{"formula": "cubic Y-Cu-Zn compound Y6Cu16Zn7", "sg": "Fm-3m", "case": "interstitial H atom", "xc": "DFT-r2SCAN", "single-atom hydrogen binding energy in the host [eV]": 0.98, "volume change on inserting one H atom [Å³]": -2.1, "ΔM_tot of the cell on adding one H atom [μ_B]": 0.00}
{"formula": "CeSnGe", "sg": "Cmcm", "xc": "DFT-PBEsol", "formation enthalpy [eV/atom]": -0.60}
{"formula": "monoclinic Ga3BN4", "sg": "Cc", "xc": "DFT-HSE06", "formation enthalpy [eV/atom]": -0.54}
{"formula": "trigonal Ti6ON2", "sg": "P-31m", "case": "neutral missing N atom", "xc": "DFT-r2SCAN", "change in net spin moment caused by a single vacancy [μ_B]": 0.00}
{"formula": "tetragonal BaZrN2 (barium zirconium nitride)", "sg": "P4/nmm", "experimental value": "band gap 1.97 eV (polycrystal, optical absorption edge)", "xc": "r2SCANh", "computed band gap [eV]": 2.10}
{"formula": "K3SbS3", "sg": "P213", "xc": "r2SCAN+rVV10", "computed band gap [eV]": 3.01}
{"formula": "tetragonal BP", "sg": "P4_2/mnm", "experimental value": "BP (F-43m): smallest direct gap 4.25 eV (film, photo- and electroreflectance)", "xc": "DFT-HSE06", "computed E_g^dir [eV]": 2.04}
{"formula": "cubic Mg6SbPN2", "sg": "Fm-3m", "xc": "HSE06 with spin-orbit coupling where it matters, at 300 K", "m*_DOS,h (HSE06) [m_e]": 0.72}
{"formula": "monoclinic Al2O3 (aluminum oxide)", "sg": "P2_1/c", "experimental value": "Al2O3 (corundum, R-3c): bulk modulus 253 GPa (isothermal, ruby, powder XRD)", "xc": "DFT-r2SCAN", "bulk modulus B_0 [GPa]": 207}
{"formula": "AgCdBeAlS4", "sg": "I-4", "case": "(121) surface", "xc": "r2SCAN+rVV10", "surface energy [J m-2]": 0.80}
{"formula": "tetragonal Mg24Zn4CrV3O32", "sg": "I4/mmm", "xc": "r2SCAN+U", "mean atomic volume [Å³ per atom]": 9.5}
{"formula": "tetragonal Na-Ta-Bi compound NaTa9Bi2", "sg": "P4/mmm", "xc": "DFT-r2SCAN", "formation enthalpy [eV/atom]": -0.03}
{"formula": "hexagonal La3SbN", "sg": "P6_3/mmc", "xc": "DFT-r2SCAN", "mean atomic volume [Å³ per atom]": 26.2}
{"formula": "monoclinic KMg2PTe", "sg": "C2/m", "xc": "DFT-r2SCAN", "net spin moment [μ_B/atom]": 0.00}
{"formula": "ThRu2P2", "sg": "Pnma", "xc": "DFT-r2SCAN", "G-modulus [GPa]": 117, "E-modulus [GPa]": 293}
{"formula": "tetragonal Ru2AlSi (ruthenium aluminum silicide)", "sg": "P4/mmm", "xc": "RPA on RPBE's orbitals, for r2SCAN's lowest face", "E_surf (RPA) [J m-2]": 2.47}
{"formula": "rhombohedral HgSnF6 (mercury tin fluoride)", "sg": "R-3", "case": "start: HSE06", "xc": "G0W0@HSE06", "lowest direct QP gap from one-shot GW starting from HSE06 [eV]": 6.85, "smallest vertical gap relative to the band gap E_g, both from HSE06-based G₀W₀ [eV]": 0.00}
{"formula": "orthorhombic Ba2LaC10O3", "sg": "Pmmn", "xc": "DFT-r2SCAN", "mean atomic volume [Å³ per atom]": 14.3}
{"formula": "orthorhombic LiZn2BO4", "sg": "Pmn2_1", "xc": "DFT-r2SCAN", "mean atomic volume [Å³ per atom]": 9.5}
{"formula": "trigonal Rb2Sc6S9 (rubidium scandium sulfide)", "sg": "P-31m", "xc": "DFT-r2SCAN", "formation enthalpy [eV/atom]": -2.10}
{"formula": "Lu14ZrTe18", "sg": "P-1", "xc": "r2SCAN+rVV10", "G-modulus [GPa]": 35, "E-modulus [GPa]": 86}
{"formula": "tetragonal Mn-Ga-Al compound MnGa4Al", "sg": "I4/mcm", "xc": "DFT-r2SCAN", "mean atomic volume [Å³ per atom]": 16.6}
{"formula": "Y3O3BrF2", "sg": "P-3m1", "xc": "r2SCAN+rVV10", "D_calc [g cm⁻³]": 5.06, "atomisation energy per atom [eV/atom]": 6.64}
{"formula": "Ba18Y11BiMo6O54", "sg": "P-1", "xc": "DFT-HSE06", "computed band gap [eV]": 1.20}
{"formula": "monoclinic SbS2", "sg": "C2/m", "xc": "DFT-HSE06", "computed E_g^dir [eV]": 2.12, "computed band-gap energy (incl. SOC) [eV]": 1.71}
{"formula": "tetragonal Ag2CuTaS4 (silver copper tantalum sulfide)", "sg": "P-42m", "xc": "DFT-r2SCAN", "mean atomic volume [Å³ per atom]": 25.4}
{"formula": "monoclinic In2Si2O7", "sg": "P2_1/c", "xc": "r2SCANh", "computed band gap [eV]": 4.54}
{"formula": "tetragonal SrAl2Te4 (strontium aluminum telluride)", "sg": "I422", "case": "(100) slab", "xc": "DFT-r2SCAN", "surface energy [J m-2]": 0.19}
{"formula": "FeIr2Be", "sg": "Fm-3m", "case": "(110) surface", "xc": "DFT-r2SCAN", "surface energy [J m-2]": 2.72}
{"formula": "trigonal PbGe2O6", "sg": "P-31m", "xc": "DFT-HSE06", "computed band gap [eV]": 1.65}
{"formula": "monoclinic K3Mn2HfO6 (potassium manganese hafnium oxide)", "sg": "C2", "case": "neutral missing O atom, O-rich chemical potentials", "xc": "r2SCAN+U", "defect formation energy [eV]": 4.32}
{"formula": "BaPtSb", "sg": "P63/mmc", "xc": "DFT-r2SCAN", "G-modulus [GPa]": 24, "E-modulus [GPa]": 65}